ordered Sc₀.₈Al₀.₁In₀.₁N (space group P2/m) | LAK (remark: doubtful) | average electron effective mass: 0.39 m₀
ZrSiTe (1 0 0) surface (space group P4/nmm), t_film = 3.7 Å | GGA-PBE | theoretical E_gap: 0.00 eV
VSnO4 (space group Cmmm), (100) surface, 13.0 Å film | PW91 | VBM depth below vacuum: 6.67 eV
H-LaBO3 (space group P21/m), (010) surface, 7.7 Å film | MACE-MPA-0 (machine-learned potential) | surface energy: 1.13 J m⁻²
CaAl₂PbSi (112̄0) surface (space group P3m1), t_film = 6.5 Å | GGA-PBEsol | VBM depth below vacuum: 3.98 eV
α-CaF₂ | LDA | a-axis lattice constant: 5.325 angstrom | ρ_calc: 3.434 g/cc | nearest-neighbor distance averaged over all atoms: 2.306 angstrom | shortest interatomic contact: 2.306 angstrom; vs lab value: a = 5.463 Å (fluorite type), density = 3.18 g/cm³ (natural)
Ti3MoSi2C6 (space group C2), (100) surface, 9.7 Å film | r²SCAN | vacuum work function: 3.90 eV
ordered Si₁.₅Ge₀.₅C (1 0 0) surface (space group Imm2), t_film = 9.4 Å | GGA-PBEsol | surface energy: 1.55 J m⁻²
Ti2CO (space group R-3m), P substituting for C, 1 in 7 | GGA-PBEsol | average DOS within approximately ±0.4 eV of the Fermi level: 0.429 states/eV per atom
zinc-blende GaAs (1 1 0) surface, t_film = 14.3 Å | GGA-PBE | VBM depth below vacuum: 4.89 eV; vs lab value: ionisation energy = 5.56 eV ((110) face)
SiO₂ (space group Pna2₁), neutral V_O (site 1 of 2), 24 atoms/cell | HSE06@PBE | theoretical largest energy gap near the Fermi level: 6.844 eV | theoretical energy of the lowest unoccupied state relative to the highest occupied state: 6.844 eV; vs lab value: undoped SiO2 (phase not stated): band gap = 9.0 eV (indirect)
TaNbCN (space group Pm) | PET-MAD-S 1.6 (machine-learned potential) | bulk elastic modulus: 259 GPa
GeBiSbTe₄ (space group C2/m) | LDA | average electron effective mass: 0.10 m₀
TiSSe, neutral V_Se in a sheet, 36 atoms per supercell, pure elements as reference | PET-OMat-S (machine-learned potential) | formation energy: 1.15 eV
InAg₂AuO₂ (space group P2₁/m) | SevenNet-0 (machine-learned potential) | bulk elastic modulus: 46 GPa
PdAuSn₈ (1 0 0) surface (space group C222), t_film = 6.6 Å | MACE-MPA-0 (machine-learned potential) | surface energy: 0.41 J m⁻²